compound  symmetry  system  functional  remark  result  measured
HfSnSSe3  P3m1  at 2 GPa  HSE06+D3  -  calculated E$_g$ 0.9 eV  -
rhombohedral ordered Cd$_{0.75}$Zn$_{0.25}$Se  R3m  -  Stillinger-Weber (force field)  -  V/N 26 Å3/atom  -
NiAs-type AlAs  P6$_3$/mmc  (0001) plane strained biaxially by +2.4%  PBEsol  -  DOS near E$_F$ (about ±0.2 eV) 0.172 states/eV per atom; mean Fermi velocity ⟨v$_F$⟩ 7.417 10⁵ m/s; strain energy 8.362 meV per atom; mean in-plane stress (negative in compression) 3.518 GPa  -
cubic NiGe  P2$_1$3  fixed RhGe cell  HSE06  doubtful: the average over energy may be far from the value at the Fermi level itself, and can even change the other way  DOS near E$_F$ (about ±0.2 eV) 0.278 states/eV per atom  -
α-ZnP$_2$  P4$_3$2$_1$2  (001) plane strained biaxially by +2%  PBEsol  doubtful  average electronic part of the relative permittivity 10.33; directionally averaged long-wavelength refractive index 3.214  unstrained ZnP2 (P41212): refractive index 3.115 (single crystal, at 632.8 nm, along c, 293 K)
tetragonal SrAg$_2$PtGe  I4mm  -  HSE06  -  formation energy -0.4 eV/atom  -
AlVO4  Cmcm  -  GAM  -  directionally averaged hole effective mass (harmonic mean) 1.956 m₀  -
monoclinic PtGe$_3$Se$_4$Te$_4$  Cm  -  optB88-vdW  doubtful: it includes the strain energy of another functional's geometry  mixing enthalpy with respect to P21/m PtSeTe and P21/m GeSeTe 39.25 meV per atom  -